{"formula": "monoclinic Sn3Si4C3", "sg": "Cm, No. 8", "xc": "r²SCAN", "formation energy [eV per atom]": 0.37}
{"formula": "HgSbO2I", "sg": "P21/m", "xc": "AM05+U", "computed band gap Eg [eV]": 1.54}
{"formula": "orthorhombic NbRuIrCo", "sg": "Pmmm, No. 47", "case": "under biaxial strain of +1.6% in the (001) plane", "xc": "vdW-DF-C09", "average volume per atom [A^3/atom]": 13.8}
{"formula": "tetragonal In2CdF4", "sg": "I4/mmm, No. 139", "case": "under biaxial strain of +2.4% in the (001) plane", "xc": "r²SCAN+rVV10", "average volume per atom [A^3/atom]": 16.6}
{"formula": "BaCaSiBi", "sg": "Pmmm", "xc": "HSE", "formation energy [eV per atom]": -0.38}
{"formula": "monoclinic Y4In3GaSe2", "sg": "Pm, No. 6", "xc": "GGA-PBEsol", "wavenumber of the lowest-lying optical phonon at the Brillouin zone centre (negative if imaginary) [cm⁻¹]": 50.06}
{"formula": "rhombohedral Pb4HgSe3Te2", "sg": "R3m, No. 160", "xc": "r²SCAN", "remark": "without LO-TO splitting", "highest Γ-point phonon frequency [cm⁻¹]": 139}
{"formula": "cubic GaNbF6", "sg": "Fm-3m, No. 225", "xc": "N12", "average volume per atom [A^3/atom]": 22.8}
{"formula": "orthorhombic ordered W0.75Mo0.25", "sg": "Immm, No. 71", "xc": "GGA-PBEsol", "density of states N(E) averaged over approximately EF ± 0.2 eV [states/eV per atom]": 0.490, "⟨vF⟩ [10⁵ m/s]": 7.330, "isotropically averaged Drude plasma energy [eV]": 7.733, "directionally averaged resistivity–mean free path product [10⁻¹⁶ Ω m²]": 7.651}
{"formula": "tetragonal Ga4PAs2Sb", "sg": "I-4, No. 82", "case": "-1% strain applied along the [110] axis", "xc": "HSE", "computed band gap Eg [eV]": 1.15}
{"formula": "SnCu", "sg": "P6/mmm", "xc": "r²SCAN", "average volume per atom [A^3/atom]": 19.2, "experiment": "SnCu (P63/mmc): volume 19.33 Å³/atom (diffraction)"}
{"formula": "hexagonal BaLa", "sg": "P-6m2, No. 187", "xc": "BLYP", "average volume per atom [A^3/atom]": 47.7}
{"formula": "Li3PTe4", "sg": "P-43m", "xc": "GGA-PBEsol", "wavenumber of the lowest-lying optical phonon at the Brillouin zone centre (negative if imaginary) [cm⁻¹]": 31.98, "linear birefringence (e-ray index minus o-ray index)": 0.000}
{"formula": "trigonal Cd2Zn4S3Se3", "sg": "P3m1, No. 156", "case": "under biaxial strain of -0.5% in the (10-10) plane", "xc": "r²SCAN", "average volume per atom [A^3/atom]": 22.9}
{"formula": "tetragonal Hf6ZrTiPd4", "sg": "I4mm, No. 107", "xc": "r²SCAN", "average volume per atom [A^3/atom]": 19.0}
{"formula": "CrB-type YGe", "xc": "GGA-PBEsol", "average volume per atom [A^3/atom]": 22.0}
{"formula": "monoclinic MgAu2F8", "sg": "C2/m, No. 12", "xc": "rVV10", "average volume per atom [A^3/atom]": 14.1, "experiment": "MgAu2F8 (P21/c): volume 14.02 Å³/atom (diffraction)"}
{"formula": "In2AlPSb2", "sg": "Cm", "case": "at 1 GPa", "xc": "r²SCAN", "wavenumber of the lowest-lying optical phonon at the Brillouin zone centre (negative if imaginary) [cm⁻¹]": 50.28}
{"formula": "AlB", "sg": "R-3m", "xc": "GGA-PBEsol", "C13 [GPa]": 47.96, "C33 [GPa]": 248.9, "C44 [GPa]": 51.01, "ν (Hill average)": 0.230, "longitudinal sound speed in the polycrystalline material [km/s]": 9.533, "S-wave velocity of the polycrystalline material [km/s]": 5.644}
{"formula": "orthorhombic BaAg2SiSe2S2", "sg": "Fmm2, No. 42", "xc": "AM05", "direction-averaged hole mass mh (harmonic mean) [m0]": 0.457}
{"formula": "monoclinic NbAl5", "sg": "Cm, No. 8", "xc": "r²SCAN", "bulk resistivity at room temperature [micro-ohm cm]": 13.5}
{"formula": "orthorhombic RbSr2TaO5", "sg": "Immm, No. 71", "xc": "HSE", "formation energy [eV per atom]": -2.80}
{"formula": "tetragonal LaAu2Cu2", "sg": "I4/mmm, No. 139", "xc": "GGA-PBEsol", "average volume per atom [A^3/atom]": 19.2}
{"formula": "AuSbSe2", "sg": "R-3m", "xc": "PET-OMat-S (machine-learned potential)", "remark": "without LO-TO splitting", "highest Γ-point phonon frequency [cm⁻¹]": 240}